CaSO4 in Cmcm
functional: GGA-PBEsol
Voigt–Reuss–Hill shear modulus: 26.50 GPa
Hill Young's modulus EH: 66.86 GPa
Poisson's ratio (Voigt–Reuss–Hill average): 0.262
longitudinal wave velocity of the polycrystalline aggregate: 5.486 km s⁻¹
vt (polycrystal): 3.117 km s⁻¹
expt.: shear modulus = 29.1 GPa (anhydrite, isotropic polycrystal average), Young's modulus = 79 GPa (anhydrite), Poisson's ratio = 0.28 (anhydrite, isotropic polycrystal average), longitudinal speed of sound = 5.64 km/s (anhydrite, isotropic polycrystal average), transverse speed of sound = 3.145 km/s (295 K, Voigt-Reuss-Hill average of measured elastic constants)

CuAgIn2Se2Te2 in No. 1
functional: PET-OMat-S (machine-learned potential)
Voigt–Reuss–Hill shear modulus: 16.12 GPa
Hill Young's modulus EH: 43.08 GPa
Poisson's ratio (Voigt–Reuss–Hill average): 0.336
longitudinal wave velocity of the polycrystalline aggregate: 3.404 km s⁻¹
vt (polycrystal): 1.690 km s⁻¹
elastic Debye temperature θD: 181.8 K

TiNi6Si4 in No. 187
functional: PET-OMat-S (machine-learned potential)
Voigt–Reuss–Hill shear modulus: 71.13 GPa
Hill Young's modulus EH: 188.8 GPa
elastic stiffness coefficient c11: 267.4 GPa
elastic stiffness coefficient c12: 138.2 GPa
elastic stiffness coefficient c13: 144.7 GPa
elastic stiffness coefficient c33: 249.7 GPa

CuGaSn in No. 129
functional: PET-MAD-S 1.6 (machine-learned potential)
Voigt–Reuss–Hill shear modulus: 25.01 GPa
Hill Young's modulus EH: 67.35 GPa
elastic stiffness coefficient c11: 107.9 GPa
elastic stiffness coefficient c12: 61.69 GPa
elastic stiffness coefficient c13: 53.16 GPa
elastic stiffness coefficient c33: 106.5 GPa

MgRuPb2O6 in C2/m
functional: MACE-MPA-0 (machine-learned potential)
Voigt–Reuss–Hill shear modulus: 46.42 GPa
Hill Young's modulus EH: 122.6 GPa
Poisson's ratio (Voigt–Reuss–Hill average): 0.320
longitudinal wave velocity of the polycrystalline aggregate: 4.611 km s⁻¹
vt (polycrystal): 2.373 km s⁻¹
elastic Debye temperature θD: 338.1 K

CaLa2AlO in P4/mmm
functional: SevenNet-0 (machine-learned potential)
Voigt–Reuss–Hill shear modulus: 25.81 GPa
Hill Young's modulus EH: 68.08 GPa
elastic stiffness coefficient c11: 108.4 GPa
elastic stiffness coefficient c12: 49.91 GPa
elastic stiffness coefficient c13: 41.72 GPa
elastic stiffness coefficient c33: 85.64 GPa

Ba2Sr2In3GaAl4 in No. 107
functional: PET-OMat-S (machine-learned potential)
Voigt–Reuss–Hill shear modulus: 16.68 GPa
Hill Young's modulus EH: 42.10 GPa
Γ-point frequency of the computational cell's topmost phonon branch: 230.4 1/cm
E_mix (ref. BaSrGa2Al2 and BaSrIn2Al2, both P4mm): 2.662 meV atom⁻¹
Poisson's ratio (Voigt–Reuss–Hill average): 0.262
longitudinal wave velocity of the polycrystalline aggregate: 3.389 km s⁻¹

Li5GaO4 in No. 10
functional: GGA-PBEsol
Voigt–Reuss–Hill shear modulus: 62.51 GPa
Hill Young's modulus EH: 157.1 GPa
Poisson's ratio (Voigt–Reuss–Hill average): 0.257
longitudinal wave velocity of the polycrystalline aggregate: 7.487 km s⁻¹
vt (polycrystal): 4.285 km s⁻¹

Ge3C5 in P1
functional: MACE-MPA-0 (machine-learned potential)
Voigt–Reuss–Hill shear modulus: 41.83 GPa
Hill Young's modulus EH: 110.0 GPa
Poisson's ratio (Voigt–Reuss–Hill average): 0.315
longitudinal wave velocity of the polycrystalline aggregate: 5.649 km s⁻¹
vt (polycrystal): 2.937 km s⁻¹
elastic Debye temperature θD: 428.6 K

MgInBi in No. 216
functional: WC
Voigt–Reuss–Hill shear modulus: 12.28 GPa
Hill Young's modulus EH: 33.42 GPa
elastic stiffness coefficient c11: 66.75 GPa
elastic stiffness coefficient c12: 26.86 GPa
elastic stiffness coefficient c44: 8.78 GPa
Poisson's ratio (Voigt–Reuss–Hill average): 0.361

TlGeSbCl6 in No. 149
functional: PET-OMat-S (machine-learned potential)
Voigt–Reuss–Hill shear modulus: 4.56 GPa
Hill Young's modulus EH: 12.38 GPa
elastic stiffness coefficient c11: 25.88 GPa
elastic stiffness coefficient c12: 17.27 GPa
elastic stiffness coefficient c13: 10.00 GPa
elastic stiffness coefficient c33: 14.21 GPa

KLuTe2 in R-3m
functional: SevenNet-l3i5 (machine-learned potential)
Voigt–Reuss–Hill shear modulus: 14.77 GPa
Hill Young's modulus EH: 37.65 GPa
elastic stiffness coefficient c11: 54.26 GPa
elastic stiffness coefficient c12: 18.50 GPa
elastic stiffness coefficient c13: 17.14 GPa
elastic stiffness coefficient c33: 39.71 GPa

MgCdSi2P4 in No. 82
functional: PET-OMat-S (machine-learned potential)
Voigt–Reuss–Hill shear modulus: 35.86 GPa
Hill Young's modulus EH: 92.37 GPa
Γ-point frequency of the computational cell's topmost phonon branch: 461.6 1/cm
Poisson's ratio (Voigt–Reuss–Hill average): 0.288
longitudinal wave velocity of the polycrystalline aggregate: 6.264 km s⁻¹
vt (polycrystal): 3.417 km s⁻¹

Cd3Zn2Te5 in No. 119
functional: PET-MAD-S 1.6 (machine-learned potential)
Voigt–Reuss–Hill shear modulus: 17.03 GPa
Hill Young's modulus EH: 44.91 GPa
elastic stiffness coefficient c11: 67.64 GPa
elastic stiffness coefficient c12: 20.65 GPa
elastic stiffness coefficient c13: 34.39 GPa
elastic stiffness coefficient c33: 57.82 GPa

Zn6SSe2Te3 in No. 6
functional: MACE-MPA-0 (machine-learned potential)
Voigt–Reuss–Hill shear modulus: 22.71 GPa
Hill Young's modulus EH: 59.09 GPa
Poisson's ratio (Voigt–Reuss–Hill average): 0.301
longitudinal wave velocity of the polycrystalline aggregate: 3.938 km s⁻¹
vt (polycrystal): 2.101 km s⁻¹
elastic Debye temperature θD: 236.0 K

Cs4AuHCl2 in No. 10
functional: PET-MAD-S 1.6 (machine-learned potential)
Voigt–Reuss–Hill shear modulus: 6.52 GPa
Hill Young's modulus EH: 16.47 GPa
Poisson's ratio (Voigt–Reuss–Hill average): 0.262
longitudinal wave velocity of the polycrystalline aggregate: 2.253 km s⁻¹
vt (polycrystal): 1.279 km s⁻¹
elastic Debye temperature θD: 122.1 K